{"formula": "HfZr3S8", "sg": "P-42m", "xc": "HSE06@PBE", "computed energy gap [eV]": 2.08}
{"formula": "PbSrRu2O6", "sg": "P4mm", "case": "in the PbSrSn2O6 lattice", "xc": "PBE", "⟨d_NN⟩ [Å]": 2.129, "mean bond length between the Ru site and its 6 nearest neighbours [Å]": 2.070}
{"formula": "RbF", "case": "sheet", "xc": "r2SCAN", "ionization potential (IP) [eV]": 5.90}
{"formula": "ordered Zr0.5Hf0.5O2", "sg": "Pnc2", "xc": "PBEsol", "remark": "doubtful", "formation energy per atom [eV per atom]": -3.58}
{"formula": "LaIr2", "sg": "Fd-3m", "case": "in the SrIr2 lattice", "xc": "PBEsol", "⟨d_NN⟩ [Å]": 2.860, "mean bond length between the La site and its 16 nearest neighbours [Å]": 3.206}
{"formula": "TaHf5C4Si2", "sg": "P-3m1", "xc": "LAK", "density of states N(E) averaged over approximately E_F ± 0.4 eV [states/eV per atom]": 0.254}
{"formula": "wurtzite AlSb", "sg": "P63mc", "case": "under 0.5 GPa pressure", "xc": "MACE-MPA-0 (machine-learned potential)", "bulk elastic modulus [GPa]": 54, "measured": "AlSb (sphalerite, F-43m) at ambient pressure: bulk modulus 59.3 GPa (300 K, from elastic constants, ultrasonic wave propagation)"}
{"formula": "BaPbTi2O6", "sg": "Pmm2", "case": "+2% uniaxial strain along [001]", "xc": "HSE06", "computed minimum vertical band gap [eV]": 3.597}
{"formula": "CuMnSeTe", "sg": "Cm", "xc": "PBEsol", "cell volume per atom [Å^3/atom]": 18.7}
{"formula": "Ta2O5", "sg": "I4/mmm", "case": "under 2 GPa pressure", "xc": "HSE06@PBE", "computed energy gap [eV]": 3.51, "measured": "Ta2O5 (Amm2) at ambient pressure: band gap 4.0 eV (powder, diffuse reflectance)"}
{"formula": "chalcopyrite-type ZnSiP2", "xc": "PET-MAD-S 1.6 (machine-learned potential)", "cell volume per atom [Å^3/atom]": 18.9}
{"formula": "GaAlAs2", "sg": "P3m1", "xc": "PBEsol", "elastic constant C33 [GPa]": 150.2, "elastic constant C44 [GPa]": 32.34, "ν_VRH": 0.262, "hardness (Vickers, empirical estimate) [GPa]": 6.045, "isotropic aggregate V_P [km s⁻¹]": 5.260, "transverse sound velocity v_t of the polycrystalline aggregate [km s⁻¹]": 2.988}
{"formula": "CaFCl", "sg": "P4/nmm", "case": "+0.75% biaxial strain parallel to (001)", "xc": "optB88-vdW", "electron effective mass m* [m_e]": 0.78}
{"formula": "Mg2ScGa3O8", "sg": "R-3m", "xc": "PBEsol", "electron effective mass m* [m_e]": 0.31}
{"formula": "MgAgCu", "sg": "Imma", "xc": "EAM (force field)", "remark": "without LO-TO splitting", "ω_max(Γ) [1/cm]": 254}
{"formula": "ordered InP0.8As0.2", "sg": "I-4m2", "case": "-0.75% biaxial strain parallel to (001)", "xc": "PBE", "E_strain [meV/atom]": 0.803, "direction-averaged in-plane stress σ_ip (positive for tension) [GPa]": -0.622}
{"formula": "LuAlO3", "sg": "C2/m", "xc": "MACE-MPA-0 (machine-learned potential)", "cell volume per atom [Å^3/atom]": 11.4}
{"formula": "MgHgNF", "sg": "P3m1", "xc": "PBEsol", "cell volume per atom [Å^3/atom]": 15.9}
{"formula": "IrCo3GeSi3", "sg": "R3", "case": "under 3 GPa pressure", "xc": "PBEsol", "lowest optical phonon frequency at Γ (imaginary shown as negative) [1/cm]": 144.9}
{"formula": "ordered NbAs0.25P0.75", "sg": "C2", "case": "ε_[010] = -1%, uniaxial", "xc": "PBE", "computed energy gap [eV]": 0.00}
{"formula": "InGa2Al3N6", "sg": "Cm", "xc": "PW91", "computed minimum vertical band gap [eV]": 1.974}
{"formula": "MoSTe", "sg": "R3m", "xc": "PBE+D3(BJ)", "lowest optical phonon frequency at Γ (imaginary shown as negative) [1/cm]": 162.1}
{"formula": "In2GaNAs2", "sg": "P3m1", "xc": "PET-MAD-S 1.6 (machine-learned potential)", "cell volume per atom [Å^3/atom]": 22.1}
{"formula": "VSeO5", "sg": "Pnma", "xc": "SevenNet-l3i5 (machine-learned potential)", "lowest optical phonon frequency at Γ (imaginary shown as negative) [1/cm]": -356.5}
{"formula": "Ba2ZrPbO6", "sg": "P4/mmm", "case": "on the lattice of Ba2ZrTiO6", "xc": "PBE", "computed energy gap [eV]": 2.14}
{"formula": "MnBr2", "case": "sheet", "xc": "PBEsol", "remark": "not the ground state", "net magnetic moment μ [μB/atom]": 1.67}
{"formula": "In2B4N3P3", "sg": "Amm2", "case": "under 2 GPa pressure", "xc": "PBE+D3(BJ)", "longest In–neighbour distance in the first coordination sphere [Å]": 2.214, "ΔV/V [%]": -5.003}
{"formula": "ordered In0.5Al0.5GaAsBi", "sg": "Pm", "xc": "PBEsol", "bulk elastic modulus [GPa]": 50}
{"formula": "ordered InP0.2As0.8", "sg": "I-4m2", "case": "ε_[110] = +1.5%, uniaxial", "xc": "r2SCAN", "cell volume per atom [Å^3/atom]": 28.1}
{"formula": "ordered In0.5Ga0.5S", "sg": "P-6m2", "xc": "LDA", "elastic constant C13 [GPa]": 13.80, "elastic constant C33 [GPa]": 41.83, "elastic constant C44 [GPa]": 10.46}
{"formula": "GeBi4Te7", "sg": "P-3m1", "xc": "rVV10", "formation energy per atom [eV per atom]": -0.21, "measured": "formation enthalpy -231.7 kJ/mol (298 K, EMF)"}
{"formula": "HfCo6Ge6", "sg": "P6/mmm", "xc": "PBEsol", "a-axis lattice constant [Å]": 4.979, "cell parameter along the c axis [Å]": 7.685, "D_calc [g/cm³]": 9.740, "⟨d_NN⟩ [Å]": 2.424}